First-principles data

Within N12-SX, C6H8B2O4 [P-1] is found to have a theoretical smallest valence-to-conduction band gap at the same k-point of 4.431 eV.
ordered ZrSnS3.5Se0.5 [P3m1] was studied in HISS, where its theoretical smallest valence-to-conduction band gap at the same k-point equals 2.251 eV.
HfZrMo4O16 [C2] (+1% biaxial strain in the (001) plane) was studied in evGW0@r²SCAN, where its theoretical smallest valence-to-conduction band gap at the same k-point equals 4.960 eV and its median ħω of optical transitions equals 8.921 eV.
Within PBEsol, I6 In2 Na1 Y1 [R3] is found to have a theoretical smallest valence-to-conduction band gap at the same k-point of 2.432 eV.
ordered Cd0.25Hg0.25Zn0.5S [I-42m] was studied in SOGGA, where its theoretical smallest valence-to-conduction band gap at the same k-point equals 0.873 eV.
Cs2Au2SeS5 [C2] was studied in HSE06, where its theoretical smallest valence-to-conduction band gap at the same k-point equals 2.926 eV.
Within LDA, ordered CaS0.8Se0.2 [C2/m] is found to have a theoretical smallest valence-to-conduction band gap at the same k-point of 2.627 eV.
Within r2SCAN, SnGe11Si2 [R3m] (at 6 GPa) (remark: doubtful: the gap is so narrow that the bands may be crossed or inverted) is found to have a theoretical smallest valence-to-conduction band gap at the same k-point of 0.148 eV.
Bi2 O2 S1 [Pnnm] (+0.5% biaxial strain in the (100) plane) was studied in HSE06, where its theoretical smallest valence-to-conduction band gap at the same k-point equals 2.107 eV.
C22H12N2O2S [P-1] (at 1.5 GPa) was studied in r²SCAN+D3(BJ), where its theoretical smallest valence-to-conduction band gap at the same k-point equals 0.904 eV.
Within HSE06, As2 Pb2 Po2 S3 [P-3m1] is found to have a theoretical smallest valence-to-conduction band gap at the same k-point of 0.411 eV.
PbZn3Te4 [R3m] was studied in r2SCAN, where its theoretical smallest valence-to-conduction band gap at the same k-point equals 1.484 eV.
Within TPSSh, corundum-type Mg4Ta2O9 is found to have a theoretical smallest valence-to-conduction band gap at the same k-point of 5.372 eV.
Within r²SCAN+rVV10+SOC, ordered Mg0.25Hg0.5Zn0.25Te [P-4m2] (-1% uniaxial strain along [001]) is found to have a theoretical smallest valence-to-conduction band gap at the same k-point of 0.490 eV.
Au1 Bi1 Cs2 [Cmcm] (+3% biaxial strain in the (001) plane) was studied in DD-RSH-CAM, where its theoretical smallest valence-to-conduction band gap at the same k-point equals 1.383 eV.
Within HSE06, Sc5AlGaN7 [R3m] (-1.5% biaxial strain in the (0001) plane) is found to have a theoretical smallest valence-to-conduction band gap at the same k-point of 2.021 eV.
Within GLLB-SC, Ge1 O5 Pb1 Ti1 [C2/c] (at 8 GPa) is found to have a theoretical smallest valence-to-conduction band gap at the same k-point of 3.103 eV.
Within r2SCAN, La2 Mg1 O6 Zr1 [R-3] (+1.5% biaxial strain in the (0001) plane, other dimensions held) is found to have a theoretical smallest valence-to-conduction band gap at the same k-point of 4.694 eV.
Ga4Al3P2As5 [Imm2] (at 4 GPa) was studied in HSE06, where its theoretical smallest valence-to-conduction band gap at the same k-point equals 2.035 eV.
Within DD-RSH-CAM, C6H9BrN2S2 [C2/c] is found to have a theoretical smallest valence-to-conduction band gap at the same k-point of 5.266 eV.
In the lab, unstrained Bi2OS2 (tetragonal layered, CeOBiS2 type, P4/nmm) shows a band gap of 0.99 eV (powder, diffuse reflectance). Within r²SCAN+D3(BJ), Bi2OS2 [P4/nmm] (-0.75% biaxial strain in the (001) plane) is found to have a theoretical smallest valence-to-conduction band gap at the same k-point of 1.166 eV.
In experiments on SnSe (orthorhombic Pnma (layered, black-phosphorus-like)), the hole mass is 0.2 m_e (Shubnikov-de Haas oscillations). In experiments on SnSe (orthorhombic layered Pmcn, Pnma), the smallest direct gap is 1.05 eV (300 K, polarised white-light reflection/transmission). Within HSE06, SnSe [P21/m] is found to have a theoretical smallest valence-to-conduction band gap at the same k-point of 1.058 eV and a harmonic mean of the directional hole effective masses of 0.148 m₀.
Within DD-PBE0, La2 O7 Si2 [C2/m] is found to have a theoretical smallest valence-to-conduction band gap at the same k-point of 7.497 eV.
Within OFR2, Cs2 Pt1 Te2 [Immm] is found to have a theoretical smallest valence-to-conduction band gap at the same k-point of 1.556 eV.
F2 Ga1 H4 Y1 [I4/mmm] was studied in HSE06, where its theoretical smallest valence-to-conduction band gap at the same k-point equals 4.229 eV.
Within HSE06, Ca2 Nb2 O7 [C2/m] is found to have a theoretical smallest valence-to-conduction band gap at the same k-point of 5.803 eV.
Within LDA, Cl6 Cs2 Cu1 Ir1 [Fm-3m] (remark: doubtful: the gap is so narrow that the bands may be crossed or inverted) is found to have a theoretical smallest valence-to-conduction band gap at the same k-point of 0.093 eV.
Within HSE06@PBE, ordered Ga0.5Al0.5N [Cm] (+1.5% biaxial strain in the (100) plane, other dimensions held) is found to have a theoretical smallest valence-to-conduction band gap at the same k-point of 3.958 eV.
CaLa2HfO6 [P-6m2] was studied in B3PW91, where its theoretical smallest valence-to-conduction band gap at the same k-point equals 2.171 eV and its median ħω of optical transitions equals 10.37 eV.
Within PBEsol0, AgI3 [R-3m] is found to have a theoretical smallest valence-to-conduction band gap at the same k-point of 1.536 eV.
ordered Sn0.5Ge0.5Se0.5Te0.5 [R3m] was studied in LDA, where its theoretical smallest valence-to-conduction band gap at the same k-point equals 0.218 eV.
Within r²SCAN+D3(BJ), RuO4 [C2/c] (-2% biaxial strain in the (100) plane) is found to have a theoretical smallest valence-to-conduction band gap at the same k-point of 2.607 eV.